formula & space group & system & experiment & theory & remark & result \\
\hline
cubic V₆WSi & Pm3̄ & - & - & DFT-r2SCAN & doubtful & e-ph coupling constant 0.416; mean free path le of conduction electrons at 300 K 2.466 nm \\
orthorhombic ordered W₀.₇₅Mo₀.₂₅ & Immm & - & - & DFT-PBEsol & - & e-ph coupling constant 0.297; mean free path le of conduction electrons at 300 K 16.49 nm \\
TaRuPtNi & Pmmm & - & - & DFT-r2SCAN & - & e-ph coupling constant 0.301; mean free path le of conduction electrons at 300 K 7.104 nm \\
cubic ReGe & P2₁3 & same cell size and shape as ReSi & - & DFT-PBEsol & - & e-ph coupling constant 0.559; mean free path le of conduction electrons at 300 K 2.784 nm \\
V6AlSn & Amm2 & - & - & DFT-r2SCAN & doubtful & e-ph coupling constant 0.536; mean free path le of conduction electrons at 300 K 1.706 nm \\
rocksalt tantalum monocarbide & - & +3% axial strain in the [110] direction & unstrained TaC (Fm-3m): electron–phonon coupling constant = 0.62 & DFT-r2SCAN & doubtful & e-ph coupling constant 1.097; mean free path le of conduction electrons at 300 K 3.217 nm \\
orthorhombic TiTaNb₆ & Amm2 & same cell size and shape as TiTaW₆ & - & DFT-r2SCAN & - & e-ph coupling constant 1.389; mean free path le of conduction electrons at 300 K 1.930 nm \\
orthorhombic Y₂PtSi & Amm2 & - & - & DFT-r2SCAN & - & e-ph coupling constant 0.369; mean free path le of conduction electrons at 300 K 4.791 nm \\
face-centered cubic platinum & - & - & electron–phonon coupling constant = 0.6 (empirical, from tunnelling, Tc and specific heat) & DFT-PBEsol & - & e-ph coupling constant 0.522; mean free path le of conduction electrons at 300 K 6.017 nm \\
orthorhombic Mo₅Al & Cmmm & same cell size and shape as Nb₅Al & - & DFT-PBEsol & - & e-ph coupling constant 0.813; mean free path le of conduction electrons at 300 K 2.098 nm \\
TaNbV4 & F-43m & - & - & DFT-r2SCAN & doubtful & e-ph coupling constant 1.417; mean free path le of conduction electrons at 300 K 1.445 nm \\
orthorhombic IrNi & Pmmn & same cell size and shape as IrRh & - & DFT-PBEsol & - & e-ph coupling constant 0.350; mean free path le of conduction electrons at 300 K 4.179 nm \\
La3AlO & Pm-3m & on the lattice of La3SnO & - & DFT-r2SCAN & - & e-ph coupling constant 0.298; mean free path le of conduction electrons at 300 K 8.287 nm \\
L12 YPd3 & Pm-3m & - & - & DFT-PBEsol & - & e-ph coupling constant 0.201; mean free path le of conduction electrons at 300 K 18.26 nm \\
orthorhombic AgPdO₂ & Pmmm & - & - & DFT-r2SCAN & - & e-ph coupling constant 0.403; mean free path le of conduction electrons at 300 K 5.039 nm \\
orthorhombic dinickel germanide (Ni₂Ge) & Pmmn & - & - & DFT-PBEsol & - & e-ph coupling constant 0.200; mean free path le of conduction electrons at 300 K 11.45 nm \\
orthorhombic VWN & Imma & - & - & DFT-r2SCAN & - & e-ph coupling constant 0.465; mean free path le of conduction electrons at 300 K 5.025 nm \\
orthorhombic HfW₂Si₆ & C222 & - & - & DFT-r2SCAN & doubtful & e-ph coupling constant 0.283; mean free path le of conduction electrons at 300 K 9.290 nm \\
HfTaNbC3 & P3m1 & +1.2% biaxial strain in the (11-20) plane & - & DFT-r2SCAN & - & e-ph coupling constant 0.717; mean free path le of conduction electrons at 300 K 4.508 nm \\
orthorhombic TiNb₂MoN₄ & Pmm2 & - & - & DFT-r2SCAN & - & e-ph coupling constant 0.183; mean free path le of conduction electrons at 300 K 11.98 nm \\
CaY3 & Pmm2 & - & - & DFT-r2SCAN & doubtful & e-ph coupling constant 0.799; mean free path le of conduction electrons at 300 K 1.320 nm \\
ZnNiSb & F-43m & - & - & DFT-PBEsol & - & e-ph coupling constant 0.304; mean free path le of conduction electrons at 300 K 13.33 nm \\
Zr6C5 & C2/m & on the lattice of Ti6C5 & - & DFT-r2SCAN & - & e-ph coupling constant 0.242; mean free path le of conduction electrons at 300 K 17.19 nm \\
cubic LiRh₂Ge & Fm3̄m & - & - & DFT-PBEsol & - & e-ph coupling constant 0.118; mean free path le of conduction electrons at 300 K 32.55 nm \\
HfRhPdCu & Pmmm & - & - & DFT-r2SCAN & - & e-ph coupling constant 0.108; mean free path le of conduction electrons at 300 K 32.77 nm \\
FeSi-type PtAl & - & - & - & DFT-r2SCAN & - & e-ph coupling constant 0.141; mean free path le of conduction electrons at 300 K 18.79 nm \\
cubic aluminum (Al) & Fm3̄m & - & electron–phonon coupling constant = 0.38 (by McMillan's formula, inverted McMillan formula from Tc and the Debye temperature) & DFT-PBEsol & - & e-ph coupling constant 0.415; mean free path le of conduction electrons at 300 K 22.51 nm \\
orthorhombic Sc₂ZnAl & Pmma & - & - & DFT-r2SCAN & - & e-ph coupling constant 0.311; mean free path le of conduction electrons at 300 K 5.779 nm \\
Nb2VMo & Fm-3m & - & - & DFT-r2SCAN & - & e-ph coupling constant 0.795; mean free path le of conduction electrons at 300 K 4.074 nm \\
TiAs & P63/mmc & +4.5% uniaxial strain along [11-20], other dimensions held & - & DFT-r2SCAN & - & e-ph coupling constant 0.223; mean free path le of conduction electrons at 300 K 5.343 nm \\
Mo3Al2Si4 & C2 & - & - & DFT-PBEsol & - & e-ph coupling constant 0.430; mean free path le of conduction electrons at 300 K 4.685 nm \\
body-centered cubic molybdenum & - & - & electron–phonon coupling constant = 0.41 (bcc, by McMillan's formula, from McMillan equation with mu* = 0.13) & DFT-r2SCAN & doubtful: two programs disagree under PBEsol & e-ph coupling constant 0.420 \\